SevenNet-0 (machine-learned potential) run on InCuAgRh (space group Pmmm) finished: softest optical mode frequency at q = 0 (negative if unstable) = 88.27 cm-1
PET-OMAD-S (machine-learned potential) run on monoclinic HfO2 (space group P21/c) finished: volume per atom = 11.3 Å3/atom; vs lab value: volume 11.53 Å³/atom (diffraction)
PBE+U run on V2LuSr2O7 (space group I4mm) finished: largest local magnetic moment (spin contribution) = 1.800 Bohr magnetons
PBE run on AlInCu2O4 (space group C2/m) finished: unit-cell parameter a = 11.65 Å, cell length b = 3.097 Å, c-axis lattice parameter = 5.490 Å, density ρ = 5.639 g/cm³, mean nearest-neighbor separation = 1.912 Å, angle between the a and c axes of the conventional cell = 98.23 deg
rev-vdW-DF2 run on MnCl2 (space group P-3m1), constrained to the NiCl2 lattice finished: largest local magnetic moment (spin contribution) = 4.388 Bohr magnetons
HSE06 run on HfSnS2Se2, sheet (remark: doubtful) finished: EA = 6.11 eV
PET-OMAD-S (machine-learned potential) run on Ga8Ti (space group I4/mmm) (remark: without LO-TO splitting) finished: maximum zone-center phonon frequency (no LO-TO splitting) = 195 cm-1
PET-MAD-S 1.6+D3(BJ) (machine-learned potential) run on PtTiS4 (space group P2/m) finished: softest optical mode frequency at q = 0 (negative if unstable) = -131.6 cm-1
PBE run on CoRu4 (space group R-3m) finished: electronic DOS in a window of about ±0.2 eV centered on the Fermi energy = 1.294 states/eV per atom, degree of spin polarisation around EF = -6.93 %, largest local magnetic moment (spin contribution) = 1.474 Bohr magnetons
PBEsol run on rutile TiO2 (space group P4_2/mnm), ε_[001] = +1%, uniaxial finished: E(ε) − E(0) = 1.247 meV atom⁻¹, uniaxial stress (tension positive) = 3.769 GPa
PBEsol run on TiWAl4 (space group Amm2) finished: volume per atom = 15.2 Å3/atom
GW (G0W0 from PBEsol) run on KBiHf2O6 (space group Amm2) finished: theoretical Eg = 4.96 eV